First-principles data

With PBEsol, we obtain for FeSi-type BeAu a mean atomic volume of 12.8 Å^3/atom. Experimentally, it has a volume of 12.71 Å³/atom (diffraction).
With PBEsol, we obtain for Zr₂PbCaO₆ in P4/mmm a density ρ of 6.241 g/cm³, an avg. NN distance rNN of 2.220 Å, an a of 4.119 Å, a unit-cell edge length c of 8.247 Å and a ⟨d⟩ from the Zr site to its 6 NNs of 2.061 Å.
Calculations on Ti₂BiLiO₆ in R3 (-2% isotropic strain within the (0001) plane) with PBEsol yield a calculated electronic band gap of 2.61 eV.
Calculations on BaFI in F4̄3m with HSE06@PBE yield a calculated direct gap Eg,dir of 6.605 eV.
Calculations on Ta₂YLaO₈ in P2 with LDA yield a ΔHf of -3.64 eV atom⁻¹.
Calculations on silicon carbide in P3m1 (+2% strain applied along the [0001] axis) with EDIP (force field) yield a strain energy Es of 5.204 meV per atom and a uniaxial tensile stress (negative in compression) of 8.063 GPa.
With r2SCAN, we obtain for CdSnSeTe in P4/mmm a near-Fermi-level density of states (DOS, window half-width ≈ 0.2 eV) of 0.178 states/eV per atom and a ⟨vF⟩ of 7.425 10⁵ m/s.
With AM05, we obtain for L12 PtFe3 in Pm-3m a magnetic moment of 2.14 Bohr magnetons per atom. When it is measured, the saturation moment per atom is 2.2 μB (Cu3Au (L1_2) type, ordered, extrapolated to 0 K, magnetization).
Calculations on GdB₃C₃ in R3m with PBEsol yield a density ρ of 5.495 g/cm³, an avg. NN distance rNN of 1.664 Å, an a of 7.394 Å, a unit-cell edge length c of 4.322 Å and a ⟨d⟩ from the Gd site to its 6 NNs of 2.502 Å.
Calculations on La₂GeSiO₇ in Cm with WC yield a mean atomic volume of 15.2 Å^3/atom.
Calculations on Pb₄SSeTe₂ in Pmm2 ((001) in-plane biaxial strain of +1.6%, no out-of-plane cell relaxation) with r2SCAN (remark: doubtful: the result may have an error that comes from the set-up or the analysis) yield an effective mass of electrons of 0.23 m0.
With PBEsol, we obtain for 2H-aluminum phosphide a calculated direct gap Eg,dir of 2.329 eV. In experiments on AlP (zincblende, F-43m), the smallest direct gap is 3.62 eV (298 K).
Calculations on MoWTa in I4mm with PBEsol yield a mean atomic volume of 16.1 Å^3/atom.
With PBEsol, we obtain for TlScF4 in P4/mmm (+2% uniaxial strain along [001]) a strain energy Es of 1.284 meV per atom and a uniaxial tensile stress (negative in compression) of 1.278 GPa.
With PET-OMat-S (machine-learned potential), we obtain for ordered Na₀.₅Li₀.₅Pd₃ in C2/m (-1% isotropic strain within the (001) plane) a strain energy Es of 1.306 meV per atom and a half-trace of the in-plane stress tensor (compression negative) of -1.338 GPa.
With GW (G0W0@PBE), we obtain for RbCs₂I₃ in I4/mmm (+3% strain applied along the [001] axis) a calculated electronic band gap of 6.05 eV.
With SCAN, we obtain for wurtzite indium phosphide a bulk modulus B of 69 GPa. In the lab, InP (F-43m) shows a bulk modulus of 72.47 GPa.
With r2SCAN, we obtain for LaVBiO6 in P-31c a magnetic moment of 0.00 Bohr magnetons per atom.
Calculations on tetragonal MnCuAs with PBE yield a magnetic moment of 0.00 Bohr magnetons per atom.
Calculations on Sn₃Cu₂Ag₁₀Sb in Pm (+1.6% strain along [010], no Poisson relaxation) with PBEsol yield a calculated electronic band gap of 0.00 eV.
With PET-OMat-S (machine-learned potential), we obtain for InGaAlSb3 in Imm2 (-2% biaxial strain in the (100) plane) (remark: without LO-TO splitting) an ω_max(Γ) of 314 cm⁻¹.
With PBEsol, we obtain for titanium monosilicide in Cmmm (+0.5% isotropic strain within the (010) plane) an a of 3.644 Å, a b-axis length of 4.089 Å, a unit-cell edge length c of 3.813 Å, a density ρ of 4.440 g/cm³, an avg. NN distance rNN of 2.637 Å and a smallest first-neighbour distance of silicon of 2.637 Å. When unstrained TiSi (orthorhombic, Pnma) is measured, the density is 4.32 g/cm³ (theoretical density).
With r2SCAN, we obtain for cubic SrTiO3 in Pm-3m (-3% biaxial strain in the (111) plane) an effective mass of electrons of 0.57 m0. In experiments on SrTiO3 (Pm-3m), the electron mass is 1.8 mₑ (roughly, a density-of-states mass, at light doping, below 9 K, from the electronic specific heat, on Nb-doped single crystals).
With r2SCAN, we obtain for CdAg₃ in Pnnm (+1% isotropic strain within the (100) plane) a calculated electronic band gap of 0.00 eV.
Calculations on Li₂ClF in P4/mmm (+1.5% strain applied along the [100] axis) with PBE+D3(BJ) yield a strain energy Es of 0.758 meV per atom and a uniaxial tensile stress (negative in compression) of 1.267 GPa.
Calculations on Al8P3NAs4 in R3m with PBEsol (remark: without LO-TO splitting) yield an ω_max(Γ) of 467 cm⁻¹.
Calculations on WC-type NbN in P-6m2 (-1% uniaxial strain along [0001]) with PBE yield a mean atomic volume of 11.1 Å^3/atom. Experiment gives unstrained NbN (P-6m2) a volume of 10.44 Å³/atom (diffraction).
With optB86b-vdW, we obtain for NbTi₃Si₈ in C222 a calculated electronic band gap of 0.00 eV.
With MS2, we obtain for CuAl₂ in P3̄m1 a near-Fermi-level density of states (DOS, window half-width ≈ 0.2 eV) of 0.265 states/eV per atom and a ⟨vF⟩ of 9.489 10⁵ m/s.
With PBEsol, we obtain for a 2D sheet of W₃Se₄ a vacuum work function of 4.51 eV.
With PBEsol, we obtain for barium iron niobate in P4/mmm (remark: not the ground state) a magnetic moment of 0.41 Bohr magnetons per atom.
With PBEsol, we obtain for Al₂GaN₃ in P3m1 (+2% isotropic strain within the (112̄0) plane) a static εr of 9.4.